Al6Cu3IrRu4 (No. 38), substitutional gallium on the aluminum site (Ga_Al) (site 3 of 6), 16.7% Ga doping by DFT-LDA => density of states within about 0.4 eV of the Fermi energy 0.508 states/eV per atom
Bi2SSeTe (No. 160), freestanding sheet, 1-layer by PBEsol+D3(BJ) (remark: doubtful) => CBM depth below vacuum 4.49 eV
TlCl (No. 225) by SevenNet-l3i5 (machine-learned potential) => volume 34.6 Å^3/atom [measured: TlCl (Pm-3m): volume 29.68 Å³/atom (diffraction)]
TaInO4, (001)-oriented slab, ~8 Å thick by DFT (PBEsol) => CBM depth below vacuum 4.04 eV
L11 CuNi (No. 166) by DFT (PBEsol) => unit-cell parameter a 2.471 Å, lattice parameter c 12.20 Å
AlScO3 (No. 161), (11-20) surface plane, 7.6 Å thick film by MACE-MPA-0 (machine-learned potential) => surface energy 1.41 J m-2
ordered In0.5Al0.5Sb (No. 160), (11-20) surface plane, 6.8 Å thick film by HSE06@PBE => CBM depth below vacuum 4.39 eV
InHf3N4 (No. 221), substitutional manganese on the indium site (Mn_In), 1 out of 4 by DFT (PBEsol) => unit-cell parameter a 4.518 Å, average distance from the impurity site to the 6 nearest atoms 2.244 Å, change in average atomic volume -1.903 %